Calculated properties

We ran GGA-PBEsol on orthorhombic Zr₃Co₄Ge₄ [Immm] and found that its volume is 15 Å^3/atom. When tetragonal HfZrSi₂Se₈ [I4̄] is calculated with GGA-PBEsol, the volume is 22 Å^3/atom. We ran r²SCAN on EuMg2Ge2 [Fmmm] and found that its volume is 22 Å^3/atom. We ran PET-OMat-S (machine-learned potential) on Nb4WAl [C2/m] and found that its volume is 18 Å^3/atom. We ran MACE-MPA-0 (machine-learned potential) on tetragonal TiAuAl [I4mm] and found that its volume is 16 Å^3/atom. Measurements on UPb3 (Pm-3m) find a volume of 27.49 Å³/atom (diffraction). When AuCu3-type UPb3 [Pm-3m] is calculated with PET-OMat-S (machine-learned potential) (remark: not the ground state), the volume is 29 Å^3/atom. When trigonal Ti₃S₅Te [P31m] is calculated with BEEF-vdW, the volume is 22 Å^3/atom. When half-Heusler TiIrAs is calculated with r2SCAN-L, the volume is 17 Å^3/atom. When WO2F2 [Cmcm] is calculated with rev-vdW-DF2, the volume is 13 Å^3/atom. We ran rVV10 on rhombohedral Zr₃TaS₈ [R3̄m] and found that its volume is 23 Å^3/atom. We ran r²SCAN on tetragonal MgCdHg₂S₄ [P4̄m2] and found that its volume is 25 Å^3/atom. When trigonal MgSe [P3₁21] is calculated with r²SCAN, the volume is 20 Å^3/atom. When Be2Zn2TeSe3 [Pm] is calculated with PET-MAD-S 1.6+D3(BJ) (machine-learned potential), the volume is 21 Å^3/atom. When tetragonal MoW₂Pt₁₂ [I4/m] is calculated with EAM (force field), the volume is 16 Å^3/atom. We ran GGA-PBEsol on monoclinic RbK₄F₅ [C2/m] and found that its volume is 19 Å^3/atom. We ran PET-OMat-S (machine-learned potential) on orthorhombic Y₃Cu₃AlIn₂ [Amm2] and found that its volume is 21 Å^3/atom. When orthorhombic Cs₄N₆BrCl [Cmmm] is calculated with PET-MAD-S 1.6 (machine-learned potential), the volume is 27 Å^3/atom. When tetragonal SrCrNiP₂ [I4̄m2] is calculated with MACE-MPA-0 (machine-learned potential), the volume is 18 Å^3/atom. We ran PET-MAD-S 1.6 (machine-learned potential) on monoclinic Cd₂SnSe₃S [Cm] and found that its volume is 29 Å^3/atom. When trigonal Hf₆CN [P312] is calculated with SCAN, the volume is 17 Å^3/atom. We ran PET-OMat-S (machine-learned potential) on Cu2CdSiTe4 [Fmm2] and found that its volume is 29 Å^3/atom. We ran AM05 on tetragonal BaPbAl₄S₈ [P422] and found that its volume is 24 Å^3/atom. We ran HSEsol on orthorhombic Ta₅Au [Cmmm] and found that its volume is 17 Å^3/atom. We ran r²SCAN on monoclinic Mg₂GeSi₂O₈ [C2/m] and found that its volume is 10 Å^3/atom. When tetragonal Sr₄Ti₂MoRuO₁₂ [I4/mmm] is calculated with HSE, the volume is 12 Å^3/atom. When triclinic AlGa₃S₂Se₄ [P1] is calculated with GGA-PBEsol (remark: doubtful: it relaxed to a cell whose proportions differ from the given one's by over 8%), the volume is 24 Å^3/atom. When tetragonal Fr₂NaLiTe₂ [P4̄m2] is calculated with GGA-PBEsol, the volume is 38 Å^3/atom. We ran GGA-PBEsol on Ta5Nb2Ni6 [R-3m] and found that its volume is 14 Å^3/atom. When perovskite SrHfS₃ is calculated with HSE, the volume is 23 Å^3/atom. When tetragonal Ru₂CoCuAl₂ [P4/mmm] is calculated with SevenNet-0 (machine-learned potential), the volume is 13 Å^3/atom. We ran r²SCAN on tetragonal La₄SnPb₃O₄ [I4mm] and found that its volume is 24 Å^3/atom. We ran r²SCAN on Ag5PdAl9 [R3] and found that its volume is 17 Å^3/atom.